Simulation summary

compound; symmetry; method; second-order elastic constant C33 [GPa]; second-order elastic constant C44 [GPa]; second-order elastic constant C66 [GPa]; experiment
zinc blende cadmium telluride; F-43m; HSE06; 51.0; 21.0; 21.0; C44 19.9 GPa (cubic, single crystal)
cubic rubidium borohydride; F-43m; LDA; 48.3; 5.8; 5.8; -
wurtzite gallium nitride; -; r2SCANh; 411; 101; 118; C33 398 GPa (single crystal, 300 K), C44 105 GPa (wurtzite, single crystal, bulk), C66 115.4 GPa (wurtzite, 0 K, antenna-transmission acoustic resonance)
CsSCN; Pnma; vdW-DF3-opt2; 33.0; 2.9; 4.0; -
hexagonal rhenium diboride; -; PBE0; 1126; 292; 258; C33 1023 GPa (hexagonal ReB2 type, 295 K, resonant ultrasound spectroscopy), C44 269 GPa (hexagonal ReB2 type, 295 K, resonant ultrasound spectroscopy), C66 241 GPa (hexagonal ReB2 type, 295 K, resonant ultrasound spectroscopy)
β1-trinickel silicide; -; LDA; 374; 156; 156; -
rock salt silver bromide; -; r2SCAN+D3; 74.7; 7.1; 7.1; C44 7.2 GPa (bromyrite, single crystal, 299 K)
L12 NbRh3; -; AM05; 450; 206; 206; -